Formula, Symmetry, Case, Theory, Result, lab value
Ni2CuC2, P-3m1, -, r2SCAN+rVV10, volume 10 Å³ per atom, -
Ni4BeSi7, P-43m, -, DFT-r2SCAN, formation energy -0.4 eV per atom, -
RuCu3Si3, P-3m1, -, DFT-r2SCAN, volume 13 Å³ per atom, -
FeRu2, Cmcm, "double counting: fixed, bands: pbesol, kelvin: 600", "PBEsol+DMFT at 600 K with a fixed double counting, paramagnetic", "paramagnet's gap by DMFT 0.0 eV; mass enhancement by DMFT 1.69; electronic heat capacity coefficient γ by DMFT, per formula unit 14.4 mJ/(mol K²); paramagnet's largest lasting local moment along one axis by DMFT 0.86 μB; largest instantaneous local moment along one axis by DMFT 2.08 μB", -
LaHfSbO5, P2_1/c, -, r2SCAN+rVV10, formation energy -3.0 eV per atom, -
HgZnAs4, P1, -, r2SCAN+rVV10, net magnetic moment 0.0 μB per atom, -
half-Heusler FeTiTe, -, -, DFT-r2SCAN, formation energy -0.4 eV per atom, -
MgNb2RuSe6, P2/m, -, r2SCAN+rVV10, volume 20 Å³ per atom, -
ZrMoN2 (101), Pnma, -, DFT-r2SCAN, surface energy 2.0 J/m², -
CdZnSn2Sb4, I-4, -, r2SCAN+rVV10, formation energy -0.1 eV per atom, -
MnCoGa, Pnma, -, DFT-r2SCAN, bulk modulus 124 GPa, -
Mg3ZrO5, C2/m, -, r2SCAN+rVV10, formation energy -3.2 eV per atom, -
FeBr2, Pnnm, -, HSE06+D3, volume 24 Å³ per atom, "FeBr2 (P-3m1): volume 25.63 Å³/atom (293 K, diffraction)"
SrScO2, P2_1/m, -, r2SCAN+rVV10, volume 20 Å³ per atom, -
Mo2O5, C2/c, -, r2SCAN+U, density 4.27 g/cm³, -
LiHg2InS4, I-4, -, r2SCAN+rVV10, formation energy -0.7 eV per atom, -
Sr2Ga2Ta2O9, P-3m1, -, DFT-r2SCAN, density 7.27 g/cm³; energy above competing phases 121 meV/atom; cohesive energy 6.15 eV/atom, -
CsTlGe2Te3, P213, -, r2SCANh, volume 38 Å³ per atom, -
Y2TiO5, P2_1/c, spin polarization neglected, DFT-r2SCAN, density 5.16 g/cm³; cohesive energy 7.08 eV/atom, -
PoTeSe, P2_12_12_1, -, rev-vdW-DF2, calculated band gap 0.3 eV, -
Zr3MnRuAlO, F-43m, -, DFT-r2SCAN, density 7.09 g/cm³; energy above competing phases 23 meV/atom; cohesive energy 5.92 eV/atom; states at Fermi level 0.56 per eV per atom, -
Eu3Cu2Se4, C2/m, -, DFT-r2SCAN, density 6.92 g/cm³; energy above competing phases 63 meV/atom; cohesive energy 4.29 eV/atom; states at Fermi level 0.12 per eV per atom, -
La2VO5, I4_1/amd, -, r2SCAN+U, volume 18 Å³ per atom, -
U3N5, Cmcm, -, DFT-r2SCAN, calculated least direct gap 0.34 eV, -